DFT results

In the lab, CO2 (Pa-3) shows a volume of 14.82 Å³/atom (150 K, diffraction). alpha-cristobalite-like CO₂ (P4₁2₁2) was studied in PET-MAD-S 1.6+D3(BJ) (machine-learned potential), where its V/N equals 7 Å^3/atom.
SbAlPAs (P3m1) was studied in DFT (PBE), where its V/N equals 28 Å^3/atom.
BaPbZr₂O₆ (P4/mmm) (uniaxial strain ε = -4.5% along [110]) was studied in DFT (LDA), where its V/N equals 14 Å^3/atom.
Within DFT (r2SCAN), Nb₃AsP₂ (C2) (ε_biax = +2.4% in the (100) plane) is found to have a V/N of 17 Å^3/atom.
Within DFT (PBE), CuAu-ordered GaP₀.₅As₀.₅ (P-4m2) is found to have a V/N of 22 Å^3/atom.
ordered Zr₀.₅Ti₀.₅Si (Pmmm) (under 4 GPa) was studied in optB88-vdW, where its V/N equals 16 Å^3/atom.
CrVTe4 (P-6m2) was studied in rev-vdW-DF2, where its V/N equals 24 Å^3/atom.
Measurements on unstrained FePt (P4/mmm) find a volume of 13.70 Å³/atom (diffraction). L10 FePt (P4/mmm) (ε_biax = +1% in the (001) plane) was studied in DFT (LDA), where its V/N equals 13 Å^3/atom.
Within DFT (PBEsol), Pb₂Sn₄S₃Se₃ (P2/m) (ε_biax = +0.8% in the (001) plane) is found to have a V/N of 26 Å^3/atom.
Within DFT (PBE), Cu₃In₂ScO₆ (C2/m) is found to have a V/N of 14 Å^3/atom.
When unstrained B6O (R-3m) is measured, the volume is 7.34 Å³/atom (diffraction). Within DFT (PBEsol), B₆O (R-3m) (uniaxial strain ε = +1.6% along [1-100]) is found to have a V/N of 7 Å^3/atom.
In the lab, PtZr (Pm-3m) shows a volume of 18.13 Å³/atom (diffraction). Within EAM (force field), PtZr (Pm-3m) is found to have a V/N of 20 Å^3/atom.
Hf₂ZrSiO₈ (Pmm2) was studied in DFT (r2SCAN), where its V/N equals 11 Å^3/atom.
Experiment gives unstrained MgTe (P63mc) a volume of 33.00 Å³/atom (diffraction). Within r2SCAN+rVV10, wurtzite MgTe (P63mc) (+1.6% biaxial strain in the (11-20) plane) is found to have a V/N of 34 Å^3/atom.
Within SevenNet-l3i5 (machine-learned potential), TiVO₄ (P-42₁m) (uniaxial strain ε = +1.5% along [110]) is found to have a V/N of 11 Å^3/atom.
1T-HfS₂ (P-3m1) was studied in MACE-MPA-0+D3(BJ) (machine-learned potential), where its V/N equals 22 Å^3/atom.
In experiments on GaAs (F-43m), the volume is 22.59 Å³/atom (diffraction). Within optB88-vdW, WZ GaAs is found to have a V/N of 24 Å^3/atom.
Within DFT (PBEsol), Si₄CSn₃ (Pm) (under 0.5 GPa) is found to have a V/N of 21 Å^3/atom.
Experimentally, MnO (Fm-3m) has a volume of 10.98 Å³/atom (diffraction). Within SevenNet-0 (machine-learned potential), MnO (P4₂/mmc) (remark: not the ground state) is found to have a V/N of 14 Å^3/atom.
Hf₂GeSiO₈ (Pm) was studied in PET-OMat-S (machine-learned potential), where its V/N equals 11 Å^3/atom.
Si₄Ge₃ (C2/m) was studied in revPBE, where its V/N equals 20 Å^3/atom.
Within PET-OMat-S (machine-learned potential), ordered CoGe₀.₅Si₀.₅ (Pmn2₁) is found to have a V/N of 12 Å^3/atom.
Au₁₀InBi (C2) was studied in PET-OMat-S (machine-learned potential), where its V/N equals 19 Å^3/atom.
Measurements on unstrained WS2 (R3m) find a volume of 17.74 Å³/atom (diffraction). Within GFN1-xTB (tight binding), 3R-WS₂ (R3m) (uniaxial strain ε = +1% along [0001]) is found to have a V/N of 17 Å^3/atom.